First-principles data

At the r²SCAN level, BaCaCd₄As₄ (barium calcium cadmium arsenide) (space group Cmmm) shows a ρ_calc of 6.036 g/cm^3, a mean NN distance of 2.920 Å, a length of lattice vector a of 6.067 Å, a b-axis lattice constant of 13.91 Å, a unit-cell edge length c of 6.041 Å and a mean distance between the cadmium site and the 8 closest atoms of 2.908 Å.

According to GFN1-xTB (tight binding), boron nitride (space group P6̄m2) has a mean atomic volume of 9.3 Å³/atom. In the lab, BN (F-43m) shows a volume of 5.91 Å³/atom (diffraction).

According to mBEEF, Tl₂AgSb (thallium silver antimonide) (space group Amm2) (at 2 GPa) has a density of states N(E) averaged over approximately E_F ± 0.2 eV of 0.319 states/eV per atom and an average Fermi velocity of 8.285 10⁵ m/s.

According to MS1, PdGeS4 (space group P2/m) (remark: doubtful: it includes the strain energy of another functional's geometry) has a formation energy per atom of -0.26 eV per atom.

At the rSCAN level, Hg3GeS2Se2 (space group Cmmm) (remark: doubtful: it includes the strain energy of another functional's geometry) shows a formation energy per atom of -0.10 eV per atom.

According to MS-B86bl, intermetallic Al₄MnPd₅ (space group P4/mmm) (remark: not the ground state) has a spin polarization near the Fermi level of -5.96 % and a maximum atom-resolved spin moment of 4.123 μB.

According to MACE-MPA-0 (machine-learned potential), Hf₄Ti₂SiGe₃ (space group Amm2) (uniaxial strain ε = +1.2% along [100]) has a mean atomic volume of 17.8 Å³/atom.

At the PBE0 level, CdMnSe2 (space group Cm) (+1.6% biaxial strain in the (001) plane, other dimensions held) shows a maximum atom-resolved spin moment of 4.488 μB.

According to GGA-PBEsol, CdHg₃Sn₂Si₂P₈ (space group C2) has a mean atomic volume of 23.1 Å³/atom.

At the LDA level, AlBN2 (space group Aem2) shows a m_h* (harmonic average over directions) of 0.985 m₀.

At the r²SCAN level, Hf₂Zr₂CN₃ (space group P3m1) (at 3 GPa) shows a density of states N(E) averaged over approximately E_F ± 0.2 eV of 0.244 states/eV per atom.

At the mTASK level, ScCr₄C₄ (scandium chromium carbide) (space group I4/m) (at 6 GPa) shows a density of states N(E) averaged over approximately E_F ± 0.2 eV of 0.666 states/eV per atom.